PBEsol predicts that TcTi3C2As2 (space group P3m1) has a net moment of 0.0 μB/atom.
r2SCAN+D4 gives Lu2OSI2 (space group P21/m) a lowest optical vibration at Γ of 34 cm⁻¹ and a highest vibration at Γ, with the longitudinal shift of 537 cm⁻¹.
PBEsol gives Cd3Ca4H (space group I-4m2) a resistivity at 300 K of a square wire 8 nm wide of 24.5 μΩ cm.
r2SCAN predicts that Sn3Pt2NiMg3 (space group P3m1) has a plasmonic quality −ε1/ε2 at 633 nm of 0.52, a reflectance at 633 nm of 60 %, a transmittance of daylight through a film 10 nm thick of 38 %, a contrast of the reflectance between polarisations at 633 nm of 3 points, a mean ε2 of the transitions between bands from 800 to 2500 nm of 33.4 and a mean absorption of a small sphere in water from 700 to 1350 nm of 5.6 μm² per μm³.
r2SCAN gives MgY2Ge2 (space group P4/mbm) a volume of 22 Å³/atom.
r2SCAN+rVV10, for the best-conducting or the mean polarisation gives Ga5NiSc (space group P4/mmm) (remark: above a zero of ε1 at 1.62 eV that is too damped to count) an energy of the lowest plasmon for the best-conducting or the mean polarisation of 14.97 eV.
r2SCAN gives PtReB (space group R-3m) a density of 17.93 g/cm³, an energy above competing phases of 63 meV/atom, a cohesive energy of 6.74 eV/atom and a states at Fermi level of 0.88 per eV per atom.
evGW0 from r2SCAN predicts that MgGeN2 (magnesium germanium nitride) (space group Pmc21) has a least direct gap by evGW0 of 4.12 eV. As measured, MgGeN2 (Pna21) has a band gap of 4.28 eV (film, optical transmittance).
r2SCAN+rVV10 predicts that HfK4Te3Cl2 (space group C2/m) has a static permittivity of 11.
PBEsol, at 300 K with vibrations gives NiH (nickel monohydride) (space group P63/mmc) a volume at 300 K with vibrations by PBEsol of 6.38 Å³ per atom.
a calculation of effective masses (r2SCAN on HSE06's structure, without spin-orbit coupling) gives spinel zinc aluminum sulfide a mean hole mass of 0.75 mₑ, a density-of-states mass of the electrons of 0.92 mₑ, an electron mass in the lightest direction of 0.45 mₑ, an electron mass in the heaviest direction of 0.45 mₑ, an electrons' distance to the next band at their edge of 0.00 eV and a density-of-states mass of the holes of 5.73 mₑ.
r2SCAN+rVV10 gives MgIn2Se4 (magnesium indium selenide) (space group Fd-3m) (remark: without LO-TO splitting) a top optical phonon of 267 cm-1.
r2SCAN+rVV10 predicts that PbClF (lead fluorochloride) (space group P-62m) has a volume of 20 Å³/atom. As measured, PbClF (P4/nmm) has a volume of 20.32 Å³/atom (diffraction).
r2SCAN predicts that TeS2 (tellurium disulfide) (space group C2) has a volume of 29 Å³/atom.
r2SCAN+rVV10 predicts that In2La2I (space group P63/mmc) (wavelength: 633, thickness: 10) has a least plasma energy over polarisations of 2.37 eV, a reflectance at 633 nm of 48 %, a plasmonic quality −ε1/ε2 at 633 nm of 0.00, a lightness L* of 73, a redness a* of 1 and a yellowness b* of 3.
HSE06 with spin-orbit coupling gives Li2HgGeTe4 (space group I-42m) a band gap by HSE06 with spin-orbit coupling of 0.11 eV, an inversion energy by HSE06 (negative if inverted) of 0.17 eV and a topological band gap by HSE06 of 0.00 eV.
a learned potential, quasi-harmonic to first order, on a structure that the potential relaxed and DFT didn't predicts that Pd4HoGe3 (space group P4/mmm) has a mean linear thermal expansion at 300 K by a learned potential of 12.5 10⁻⁶/K, a mean Grüneisen parameter at 300 K by a learned potential of 2.19, a thermal pressure coefficient at 300 K by a learned potential of 5.07 MPa/K, a thermal expansion along a at 300 K by a learned potential of 21.9 10⁻⁶/K, a thermal expansion along b at 300 K by a learned potential of 21.9 10⁻⁶/K and a thermal expansion along c at 300 K by a learned potential of -6.1 10⁻⁶/K.
r2SCAN predicts that TcReMo6 (space group P4/mmm) has a net moment of 0.0 μB/atom.
r2SCAN+rVV10, with polar phonons by Feynman's polaron predicts that Mg5Sb2Br4 (space group C2) has a mass of the electrons' large polaron of 0.272 mₑ.
r2SCAN gives FeGeSe2 (space group Pmn21) an energy of formation of -0.3 eV/atom.
r2SCAN predicts that Sr2AuAs (space group Fm-3m) (remark: without LO-TO splitting) has a top optical phonon of 126 cm-1.
HSE06, of the electrons alone, at long wavelengths gives K2LiYF6 (space group Fm-3m) a birefringence of 0.000 and a refractive index of 1.410.
r2SCAN+rVV10 predicts that KNaCl2 (space group Pmmn) has a net moment of 0.0 μB/atom.
phonons alone in r2SCAN, at 300 K predicts that Hg3Pd5 (space group Cmmm) has a mean free path of electrons at 300 K in r2SCAN of 32.2 nm.